Task: estimate the r²SCAN+rVV10 result for Mg2Ti2Se5 in P21/m.
Answer: net magnetic moment μ 0.00 μB/atom

Task: estimate the HSE06+D3 result for orthorhombic MnTiTe2 in #60.
Answer: net magnetic moment μ 0.00 μB/atom

Q: What does r²SCAN+rVV10 give for monoclinic GeTa2O7 in #14?
A: The crystal density is 8.26 g/cm^3, the energy above the lowest-energy combination of other phases is 30 meV/atom and the atomisation energy per atom is 6.80 eV/atom.

Q: What does DFT (r2SCAN) give for tetragonal MoMnC in #123?
A: The net magnetic moment μ is 0.00 μB/atom.

Q: What does r²SCAN+rVV10 give for Cs4Cu3AuTe14Se2 in P1?
A: The modulus of rigidity (G) is 11 GPa and the modulus of elasticity in tension is 29 GPa.

Task: estimate the r²SCAN+rVV10 result for hexagonal BaAgSb in #194.
Answer: modulus of rigidity (G) 30 GPa and modulus of elasticity in tension 74 GPa

Task: estimate the DFT (r2SCAN) result for hexagonal SrLaNi8B2 in #191.
Answer: net magnetic moment μ 0.00 μB/atom

In experiments on CdO (Fm-3m), the volume is 12.94 Å³/atom (diffraction).
Q: What does DFT (r2SCAN) give for cubic cadmium(II) oxide (CdO) in #225?
A: The atomic volume is 13.0 A^3/atom.

Q: What does DFT (r2SCAN) give for monoclinic ScSiO3 in #15?
A: The crystal density is 3.42 g/cm^3, the energy above the lowest-energy combination of other phases is 170 meV/atom and the atomisation energy per atom is 6.59 eV/atom.

Task: estimate the DFT (r2SCAN) result for CuMnS4 in P21/c.
Answer: atomic volume 17.1 A^3/atom

Task: estimate the r²SCAN+rVV10 result for NpPd2Sb in P63/mcm.
Answer: crystal density 11.58 g/cm^3, energy above the lowest-energy combination of other phases 13 meV/atom, atomisation energy per atom 4.92 eV/atom and DOS at EF 0.11 per eV per atom

Q: What does DFT (r2SCAN) give for dmitryivanovite (monocalcium aluminate)?
A: The calculated minimum vertical gap between the valence and conduction bands is 5.29 eV.

Task: estimate the DFT (r2SCAN) result for tetragonal Ba3Hf2O7 in #139.
Answer: crystal density 7.70 g/cm^3, energy above the lowest-energy combination of other phases -1 meV/atom and atomisation energy per atom 6.75 eV/atom

Q: What does r²SCAN+U give for monoclinic La4Cr4O11 in #6?
A: The net magnetic moment μ is 0.00 μB/atom.

Q: What does DFT (r2SCAN) give for monoclinic SrCrCoPdP3 in #11?
A: The crystal density is 5.45 g/cm^3, the atomisation energy per atom is 4.10 eV/atom and the DOS at EF is 0.288 per eV per atom.

Task: estimate the DFT (r2SCAN) result for the hexagonal U2IrZn3 (20-21) surface in #194.
Answer: surface energy γ 1.53 J/m2